Calculated properties

hexagonal PuCoAl (#189), W on the Pu site (W_Pu), site fraction 1/9 / DFT-PBEsol (remark: doubtful) / lattice parameter a: 6.547 Å / length of lattice vector c: 3.849 Å / doped-site bond distance d_avg, averaged over the 15 nearest neighbours: 2.977 Å / lattice volume change on a per-atom basis: -2.721 %
monoclinic Na₂TiNi₂S₄(010) slab (#12), 7.0 Å slab / DFT-PBEsol / calculated VBM–CBM gap: 0.0 eV
orthorhombic CrPd₆Zn (#47) / optB88-vdW / density of electronic states g(E) within roughly 0.4 eV on either side of the Fermi level: 0.951 states/eV per atom / maximum site-projected spin moment: 3.038 μB
orthorhombic TiSnS₄ (#17), Al on the Sn site (Al_Sn), site fraction 1/4 / WC / M_tot per cell: 0.984 μB / maximum site-projected spin moment: 0.197 μB
rhombohedral Nb₃W₄ (#166) / PET-MAD-S 1.6 (machine-learned potential) / Hill shear modulus: 76.45 GPa / VRH-averaged elastic modulus E: 201.0 GPa / C11: 285.4 GPa / C12: 129.1 GPa / C13: 128.8 GPa / C33: 282.0 GPa
hexagonal CaC₆ (#194), B on the C site (B_C), x_B = 8.33% / DFT-HSE06 / density of electronic states g(E) within roughly 0.4 eV on either side of the Fermi level: 0.177 states/eV per atom
Te (P212121), (010) surface, 17.0 Å film / PET-OMAD-S (machine-learned potential) / surface energy per unit area: 0.2 J/m^2
tetragonal digallium pentatelluride (#87), Cr on the Te site (Cr_Te) (4-fold site), site fraction 1/20 / DFT-HSE06 / calculated largest eigenvalue gap in the neighborhood of the Fermi level: 1.681 eV / calculated HOMO-LUMO energy gap ΔE_HL: 1.681 eV / M_tot per cell: 4 μB / maximum site-projected spin moment: 3.850 μB [experiment: Ga2Te5 (I4/m): smallest direct gap 1.36 eV (film, optical absorption corrected for scattering)]
tetragonal Mo₂Pd₃(001) slab (#139), 9.9 Å slab / DFT-r2SCAN / density of electronic states g(E) within roughly 0.2 eV on either side of the Fermi level: 0.793 states/eV per atom
Ga2AsSb (P21), (100) surface, 11.4 Å film / DFT-r2SCAN / work function φ: 4.6 eV
IrAuSn₄, (101) film, ~11 Å thick ({111} of the parent cubic lattice), outermost Sn replaced by Ge / rMS-RPBEl / density of electronic states g(E) within roughly 0.2 eV on either side of the Fermi level: 0.395 states/eV per atom
orthorhombic Cr₂Co₃Ir₃ (#69) / rMGGAC (remark: doubtful: the run may have ended in a false, metastable or unconverged electronic or spin state) / density of electronic states g(E) within roughly 0.4 eV on either side of the Fermi level: 1.086 states/eV per atom / spin polarization P close to the Fermi level: 32.63 % / maximum site-projected spin moment: 2.699 μB
Ti3V2Al (Cmmm) / WC / density of electronic states g(E) within roughly 0.4 eV on either side of the Fermi level: 1.578 states/eV per atom
hexagonal iridium(0001) slab (#194), 4.4 Å slab / HISS (remark: doubtful: it includes the strain energy of another functional's geometry) / surface energy per unit area: 2.7 J/m^2
orthorhombic Au₈Ag₃Al₂ (#65), Sn on the Al site (Sn_Al), site fraction 1/4 / N12 (remark: doubtful: it includes the strain energy of another functional's geometry) / substitution energy: 1.0 eV
tetragonal IrZnGa₄ (#140), neutral H at an interstitial site (Hᵢ), 24-atom host supercell / DFT-r2SCAN / density of electronic states g(E) within roughly 0.4 eV on either side of the Fermi level: 0.348 states/eV per atom
rhombohedral Cd₄Zn₃S₄Se₃ (#160), Br on the S site (Br_S) (site 3 of 4), site fraction 1/12 / r2SCAN-L (remark: doubtful: it includes the strain energy of another functional's geometry) / substitution energy: 1.1 eV
orthorhombic Au₃Sb₂ (#72) / DFT-r2SCAN / calculated VBM–CBM gap: 0.0 eV
tetragonal Pb₃Sn₂S₄Se(110) slab (#107), 11.7 Å slab / DFT-HSE06 / electron affinity (EA): 3.0 eV
orthorhombic TaMoRuCoRh₄ (#38) / DFT-PBEsol / E_form: -0.3 eV atom⁻¹
Ni5Ge (Cmmm), (010) surface, 20.7 Å film / DFT-PBEsol / work function φ: 5.0 eV
triclinic HfAt₄ (#2), Bi on the Hf site (Bi_Hf), site fraction 1/6 / DFT-PBEsol (remark: doubtful: it includes the strain energy of another functional's geometry) / substitution energy: 2.4 eV
cubic BaPdGe(001) slab (#198), 13.5 Å slab / DFT-r2SCAN / density of electronic states g(E) within roughly 0.2 eV on either side of the Fermi level: 0.486 states/eV per atom
orthorhombic Ba₂HgSb₂(100) slab (#36), 4.9 Å slab / DFT-HSE06 / electron affinity (EA): 1.5 eV